MgZnO2 in R3m, +1.6% biaxial strain in the (0001) plane; DFT (PBEsol); cell parameter a: 3.286 Å; cell length c: 15.52 Å; volumetric mass density: 4.176 g/cm³; nearest-neighbor distance averaged over all atoms: 1.980 Å; shortest O nearest-neighbour distance: 1.977 Å; longest O–X distance (X = first-shell neighbor): 2.001 Å
InAl2As3 in P3m1, +1.6% uniaxial strain along [0001]; DFT (PBEsol); cell parameter a: 4.097 Å; cell length c: 10.24 Å; volumetric mass density: 4.389 g/cm³; nearest-neighbor distance averaged over all atoms: 2.497 Å; shortest In nearest-neighbour distance: 2.582 Å; longest In–X distance (X = first-shell neighbor): 2.652 Å
HfMo3N4 in P2/m, -3% biaxial strain in the (001) plane; DFT (PBE); cell parameter a: 4.852 Å; unit cell dimension b: 2.839 Å; cell length c: 5.834 Å; volumetric mass density: 10.80 g/cm³; nearest-neighbor distance averaged over all atoms: 2.169 Å; shortest Mo nearest-neighbour distance: 2.148 Å
CdI2-type VTe2, +2% uniaxial strain along [0001]; PBE+D3(BJ); cell parameter a: 3.555 Å; cell length c: 6.457 Å; volumetric mass density: 7.192 g/cm³; nearest-neighbor distance averaged over all atoms: 2.676 Å; shortest Te nearest-neighbour distance: 2.676 Å; longest Te–X distance (X = first-shell neighbor): 2.676 Å; vs experiment: unstrained VTe2 (CdI2 type, P-3m1): a = 3.689, c = 6.405 Å
WMoO6 in P4mm, -1% biaxial strain in the (001) plane; r2SCAN meta-GGA; cell parameter a: 5.243 Å; volumetric mass density: 5.590 g/cm³; longest Mo–X distance (X = first-shell neighbor): 1.880 Å
ZnIn2S4 in C2; r2SCAN meta-GGA; cell parameter a: 7.774 Å; unit cell dimension b: 11.20 Å; cell length c: 5.495 Å; volumetric mass density: 4.155 g/cm³; nearest-neighbor distance averaged over all atoms: 2.385 Å; vs experiment: ZnIn2S4 ((III)a layered polytype, R3m): density = 4.42 g/cm³
Hf4AgCu in C2/m; DFT (PBEsol); cell parameter a: 11.76 Å; unit cell dimension b: 3.163 Å; cell length c: 6.350 Å; volumetric mass density: 12.92 g/cm³; nearest-neighbor distance averaged over all atoms: 2.864 Å; β (conventional cell): 105.5 deg
Ba2ZrTiO6 in Pmm2, +1% biaxial strain in the (001) plane; DFT (PBE); cell parameter a: 4.180 Å; unit cell dimension b: 8.268 Å; cell length c: 4.183 Å; volumetric mass density: 5.855 g/cm³; nearest-neighbor distance averaged over all atoms: 2.164 Å; shortest Ti nearest-neighbour distance: 1.820 Å
Ga5AlN3Sb3 in Pm, -1% biaxial strain in the (010) plane; DFT (PBE); cell parameter a: 7.761 Å; unit cell dimension b: 3.266 Å; cell length c: 10.70 Å; volumetric mass density: 4.833 g/cm³; nearest-neighbor distance averaged over all atoms: 2.175 Å; shortest Al nearest-neighbour distance: 1.845 Å
CdHg2ZnTe4 in Pmm2, +2.4% uniaxial strain along [001]; r2SCAN meta-GGA; cell parameter a: 4.515 Å; unit cell dimension b: 9.057 Å; cell length c: 6.603 Å; volumetric mass density: 6.700 g/cm³; nearest-neighbor distance averaged over all atoms: 2.752 Å; shortest Hg nearest-neighbour distance: 2.844 Å
vacancy-ordered double perovskite K2PtBr6 in Fm-3m; DFT-LDA; cell parameter a: 9.989 Å; volumetric mass density: 5.016 g/cm³; nearest-neighbor distance averaged over all atoms: 2.693 Å; shortest Br nearest-neighbour distance: 2.453 Å; longest Br–X distance (X = first-shell neighbor): 2.453 Å; vs experiment: a = 10.38 Å (K2PtCl6 type (J1_1)), density = 4.66 g/cm³ (297 K)
Ta2AsP in Imm2, +0.5% biaxial strain in the (001) plane; DFT (PBE); cell parameter a: 3.396 Å; unit cell dimension b: 3.437 Å; cell length c: 11.54 Å; volumetric mass density: 11.53 g/cm³; nearest-neighbor distance averaged over all atoms: 2.565 Å; shortest P nearest-neighbour distance: 2.533 Å
Co2NiSi6 in I4/mmm, +1.2% biaxial strain in the (001) plane; DFT (PBE); cell parameter a: 3.844 Å; cell length c: 15.91 Å; volumetric mass density: 4.874 g/cm³; nearest-neighbor distance averaged over all atoms: 2.322 Å; shortest Ni nearest-neighbour distance: 2.352 Å; longest Ni–X distance (X = first-shell neighbor): 2.352 Å
MnGeN2 in P3m1, -2% biaxial strain in the (0001) plane; DFT (PBE) (remark: not the ground state); cell parameter a: 2.983 Å; cell length c: 5.685 Å; volumetric mass density: 5.898 g/cm³; nearest-neighbor distance averaged over all atoms: 1.913 Å; shortest N nearest-neighbour distance: 1.908 Å; longest N–X distance (X = first-shell neighbor): 2.091 Å; vs experiment: unstrained MnGeN2 (MgGeN2 type, orthorhombic, Pna21): density = 5.15 g/cm³ (hydrostatic displacement in CCl4)
Sn2GeSeTe2 in P3m1, +0.5% biaxial strain in the (0001) plane; DFT (PBEsol); cell parameter a: 4.284 Å; cell length c: 10.58 Å; volumetric mass density: 6.364 g/cm³; nearest-neighbor distance averaged over all atoms: 2.937 Å; shortest Te nearest-neighbour distance: 2.892 Å; longest Te–X distance (X = first-shell neighbor): 3.232 Å
BaHfSi3O9 in P-6c2, -0.8% biaxial strain in the (0001) plane; r2SCAN meta-GGA; cell parameter a: 6.709 Å; cell length c: 10.08 Å; volumetric mass density: 4.598 g/cm³; nearest-neighbor distance averaged over all atoms: 1.730 Å; shortest Ba nearest-neighbour distance: 2.757 Å; longest Ba–X distance (X = first-shell neighbor): 2.757 Å; vs experiment: unstrained BaHfSi3O9 (P-6c2): a = 6.773, c = 10.005 Å (diffraction)